First-principles data

At the LDA level, Pb substituting for Ge (site 3 of 3) in Ge3Si (space group Pmma) (1 in 24) (remark: doubtful: it includes the strain energy of another functional's geometry) shows a substitution energy of 1.14 eV.
At the SevenNet-l3i5+D3(BJ) (machine-learned potential) level, a sheet of Sr2SnI6 (space group C2/m) (1 layer) shows an energy of formation of -1.54 eV/atom.
According to r2SCAN, a substitutional palladium impurity at the nickel site (Pd_Ni) in cubic Ni2O7Sc2 (space group Fd-3m, No. 227) (substituted fraction x = 1/8) (remark: doubtful: two programs disagree under PBEsol) has a substitution energy of 1.35 eV.
According to r²SCAN+SOC, hexagonal AuBaGe(11-20) surface (space group P-6m2, No. 187) (4.4 Å thick film) has a calculated band gap of 0.00 eV.
According to vdW-DF3-opt1, neutral carbon on the nitrogen site (C_N) (site 2 of 3) in trigonal C3HfN3Nb5 (space group P3m1, No. 156) (relative to the pure elements, supercell of 48 atoms) (remark: doubtful: it includes the strain energy of another functional's geometry) has a defect formation energy of 1.60 eV.
At the PET-OMat-S (machine-learned potential) level, Mn substituting for Ir (site 1 of 2) in RuIr2Co (space group I-4m2) (1 in 16) shows a substitution energy of -0.09 eV.
At the HSE12s level, tetragonal Al5Co4Ir(110) surface (space group P4/mmm, No. 123) (8.1 Å thick film) shows a calculated band gap of 0.00 eV.
At the HSE06 level, Na3NbSe4 (space group I-43m) shows a calculated band gap of 2.08 eV.
At the r²SCAN+SOC level, tetragonal MoV8 (space group I4/mmm, No. 139) shows a density of states within about 0.2 eV of the Fermi level of 1.461 states/eV per atom.
At the r2SCAN level, a substitutional cadmium impurity at the magnesium site (Cd_Mg) (site 1 of 2) in clinoenstatite-type GeMgO3 (substituted fraction x = 1/8) shows a calculated widest gap near the Fermi level of 3.201 eV and a calculated gap between filled and empty levels of 3.201 eV. When undoped GeMgO3 (Pbca) is measured, the optical gap is 5.68 eV (polycrystal, 295 K, diffuse reflectance).
At the PBEsol level, monoclinic ordered BiAl0.25Ga0.75O3 (space group P2, No. 3) shows a mean electron mass of 0.34 m_e.
At the r2SCAN level, a substitutional cadmium impurity at the lanthanum site (Cd_La) in GdFeO3-type LaO3Ti (25% Cd-doped) shows a lattice constant a of 5.518 Å, a lattice constant b of 7.877 Å, a lattice constant c of 5.517 Å, a mean distance from the doped site to its 8 nearest neighbours of 2.602 Å and a change in volume per atom of -2.372 %.
At the LDA level, ScGa3Al3N7 (space group R3m) (remark: doubtful: it includes the strain energy of another functional's geometry) shows an energy of formation of -1.37 eV/atom.
According to PBEsol, orthorhombic Al5CoCu2Rh2(010) surface (space group Amm2, No. 38) (6.3 Å thick film) has a surface energy of 1.63 J/m2.
At the HSE06 level, the (11-20) surface of Cd2Hg2SSe3 (space group P3m1) (4.3 Å film) shows a calculated smallest direct gap of 2.639 eV.
According to WC, a substitutional lead impurity at the lithium site (Pb_Li) (site 1 of 2) in rhombohedral F6Li2MgMn (space group R3, No. 146) (substituted fraction x = 1/8) (remark: doubtful: it includes the strain energy of another functional's geometry) has a substitution energy of 5.40 eV.